DFT results

* Pb₆S₂Se₃Te in P3m1, Sb-on-Se substitution (site 1 of 3), on 1 of 12 sublattice sites: hybrid DFT (HSE06) theoretical max. energy gap near EF 0.647 eV, theoretical gap between the highest occupied and lowest unoccupied levels 0.000 eV
* NiBa₃O₄ in R3̄c, K-on-Ba substitution, on 1 of 12 sublattice sites: hybrid DFT (HSE06) (remark: doubtful) theoretical max. energy gap near EF 1.858 eV
* ZnCu₂GeS₃Te in Cm, Ag-on-Cu substitution, on 1 of 8 sublattice sites: r2SCAN+rVV10 theoretical max. energy gap near EF 0.461 eV, theoretical gap between the highest occupied and lowest unoccupied levels 0.461 eV
* ZnMgO₂ in Pmm2, neutral O-site vacancy (site 2 of 6), 32-site supercell: hybrid DFT (HSE06) theoretical max. energy gap near EF 2.960 eV, theoretical gap between the highest occupied and lowest unoccupied levels 2.960 eV [lab value: Mg0.5Zn0.5O (alloy): band gap 4.5 eV (film)]
* 15R-ZnS, Nb-on-Zn substitution (site 4 of 5), doped with 20% niobium: hybrid DFT (HSE06) (remark: doubtful: the moment doesn't fit the electron count, so bands are partly filled on this k-mesh) theoretical max. energy gap near EF 0.977 eV, theoretical gap between the highest occupied and lowest unoccupied levels 0.000 eV, net μ_spin per cell 1.123 μB, largest on-site spin moment 0.669 μB [lab value: undoped ZnS (sphalerite, F-43m): band gap 3.54 eV (298 K)]
* ZrBr₂I₂ in P1̄, neutral Br-site vacancy, 30-site supercell: rVV10 (remark: doubtful: it relaxed to a cell whose proportions differ from the given one's by over 8%) theoretical max. energy gap near EF 1.148 eV, theoretical gap between the highest occupied and lowest unoccupied levels 0.487 eV
* Cd2HgSeTe2 in Cm, neutral Cd vacancy (next to 2 Se and 2 Te), 36-atom cell: PBEsol+D3 theoretical max. energy gap near EF 0.332 eV, theoretical gap between the highest occupied and lowest unoccupied levels 0.000 eV
* SnAgBaNaS₄ in I4̄: hybrid DFT (HSE06) theoretical max. energy gap near EF 2.288 eV, theoretical gap between the highest occupied and lowest unoccupied levels 2.288 eV
* vysotskite (PdS) in P4₂/m, O-on-S substitution, on 1 of 16 sublattice sites: HSE12 theoretical max. energy gap near EF 1.227 eV, theoretical gap between the highest occupied and lowest unoccupied levels 1.227 eV [lab value: undoped PdS (P42/m): band gap 1.6 eV]
* Na₂H₄NiSe₂O₁₀ in P1̄: hybrid DFT (HSE06) theoretical max. energy gap near EF 5.364 eV, theoretical gap between the highest occupied and lowest unoccupied levels 5.364 eV, largest on-site spin moment 1.772 μB
* UNa₂O₄ in Pbam, Sr-on-Na substitution, on 1 of 8 sublattice sites: DD-RSH-CAM (remark: doubtful: the cells may be in different spin or electronic states, so their differences needn't come from the stated change) theoretical max. energy gap near EF 3.292 eV, theoretical gap between the highest occupied and lowest unoccupied levels 0.000 eV, largest on-site spin moment 0.297 μB
* CrBaSeO₆ in C2, neutral Ne in an interstitial position, 27-site supercell: TASK (remark: doubtful) theoretical max. energy gap near EF 1.218 eV
* WGa₃In₃O₁₂ in R3: DD-r2SCANH theoretical max. energy gap near EF 4.671 eV, theoretical gap between the highest occupied and lowest unoccupied levels 4.671 eV
* TlSe-type GaInTe₂, Pd-on-In substitution, doped with 12.5% palladium: hybrid DFT (HSE06) theoretical max. energy gap near EF 0.299 eV, theoretical gap between the highest occupied and lowest unoccupied levels 0.000 eV
* Li3NbO4 in I-43m, K substituting for Li, 1 in 12: hybrid DFT (HSE06) theoretical max. energy gap near EF 5.902 eV, theoretical gap between the highest occupied and lowest unoccupied levels 5.902 eV
* Hg₂NaKBr₆ in R3̄, neutral Hg-site vacancy, 40-site supercell: hybrid DFT (HSE06) theoretical max. energy gap near EF 2.745 eV, net μ_spin per cell 2 μB, largest on-site spin moment 0.154 μB
* orthorhombic CuGeO₃, Ru-on-Ge substitution, doped with 25% ruthenium: r2SCANh (remark: not the ground state) theoretical max. energy gap near EF 1.127 eV, theoretical gap between the highest occupied and lowest unoccupied levels 1.127 eV, largest on-site spin moment 0.733 μB [lab value: undoped CuGeO3 (orthorhombic chain germanate, Pmma): band gap 3.5 eV (optical absorption)]
* Mg5Cd3S8 in P-4: hybrid DFT (HSE06) theoretical max. energy gap near EF 3.521 eV, theoretical gap between the highest occupied and lowest unoccupied levels 3.521 eV
* Zn₅Mg₃S₅Te₃ in P3m1: r2SCAN+D3(BJ)-ATM theoretical max. energy gap near EF 0.862 eV, theoretical gap between the highest occupied and lowest unoccupied levels 0.862 eV
* Al₂Cu₂Se₃Te in C2, P-on-Se substitution (site 2 of 2), on 1 of 12 sublattice sites: hybrid DFT (HSE06) theoretical max. energy gap near EF 1.925 eV, theoretical gap between the highest occupied and lowest unoccupied levels 0.000 eV
* ScO2 in C2/m: hybrid DFT (HSE06) theoretical max. energy gap near EF 5.309 eV, theoretical gap between the highest occupied and lowest unoccupied levels 5.309 eV
* Al₃InP₂Sb₂ in P3m1: GW (G0W0 from r2SCAN) theoretical max. energy gap near EF 1.140 eV, theoretical gap between the highest occupied and lowest unoccupied levels 1.140 eV
* RbNiBr3 in P63/mmc, neutral F interstitial, 30-atom cell: hybrid DFT (HSE06) (remark: not the ground state) theoretical max. energy gap near EF 2.423 eV, theoretical gap between the highest occupied and lowest unoccupied levels 0.228 eV, net μ_spin per cell 11 μB, largest on-site spin moment 1.603 μB
* Mg2Cd3Te5 in Cm, Sb substituting for Cd (site 1 of 3), 1 in 9: r2SCAN50 theoretical max. energy gap near EF 3.671 eV, theoretical gap between the highest occupied and lowest unoccupied levels 3.671 eV, net μ_spin per cell 1 μB, largest on-site spin moment 0.541 μB [lab value: Cd0.6Mg0.4Te (alloy, F-43m): band gap 2.35 eV (film, 5 K)]
* Ti₃Si₅C₈ in P3m1: rSCAN theoretical max. energy gap near EF 0.917 eV, theoretical gap between the highest occupied and lowest unoccupied levels 0.917 eV
* γ-GaSe in R3m: rVV10 theoretical max. energy gap near EF 0.276 eV, theoretical gap between the highest occupied and lowest unoccupied levels 0.276 eV [lab value: band gap 2.0 eV]
* cooperite (PtS): mTASK theoretical max. energy gap near EF 1.117 eV, theoretical gap between the highest occupied and lowest unoccupied levels 1.117 eV [lab value: band gap 0.64 eV (tetragonal, B17, polycrystal, thermal gap, p-type)]
* AuLaS₂ in Pnnm, N-on-S substitution, on 1 of 16 sublattice sites: hybrid DFT (HSE06) theoretical max. energy gap near EF 2.341 eV, theoretical gap between the highest occupied and lowest unoccupied levels 0.000 eV
* teepleite (Na₂H₄BO₄Cl): HSE12 theoretical max. energy gap near EF 7.180 eV, theoretical gap between the highest occupied and lowest unoccupied levels 7.180 eV
* Zn₃STe₂ in C222, Ag-on-Zn substitution (next to 4 Te), on 1 of 12 sublattice sites: hybrid DFT (HSE06) theoretical max. energy gap near EF 0.611 eV, theoretical gap between the highest occupied and lowest unoccupied levels 0.000 eV
* CuSiO₃ in Pmma, C-on-O substitution (2-fold site), on 1 of 24 sublattice sites: r2SCAN0 (remark: not the ground state; doubtful: a hybrid seldom loses a moment, so this one has probably kept a false state from its start) theoretical max. energy gap near EF 1.958 eV, theoretical gap between the highest occupied and lowest unoccupied levels 1.958 eV, net μ_spin per cell 0.000 μB, largest on-site spin moment 0.816 μB [lab value: undoped CuSiO3 (dehydrated dioptase, R-3): band gap 3.52 eV (powder, 300 K, UV-VIS reflectance)]
* B₇P₃As₂Sb₂ in R3m: hybrid DFT (HSE06) theoretical max. energy gap near EF 0.747 eV, theoretical gap between the highest occupied and lowest unoccupied levels 0.747 eV